We ran DFT-LDA on Na2ZnSnO4 (space group C2/m) and found that its volume is 10.9 Å³ per atom.
When MgZnO2 (space group Pmn2_1) (-2% (001) biaxial strain) is calculated with PET-OMAD-S (machine-learned potential), the volume is 11.6 Å³ per atom.
As measured, YSe (Fm-3m) at ambient pressure has a volume of 23.76 Å³/atom (diffraction). We ran PW91 on rock-salt YSe (at p = 3 GPa) and found that its volume is 23.1 Å³ per atom.
When SiO2 (P3121) is measured, the volume is 12.56 Å³/atom (diffraction). When SiO2 (space group Ima2) is calculated with PET-OMAD-S (machine-learned potential), the volume is 18.2 Å³ per atom.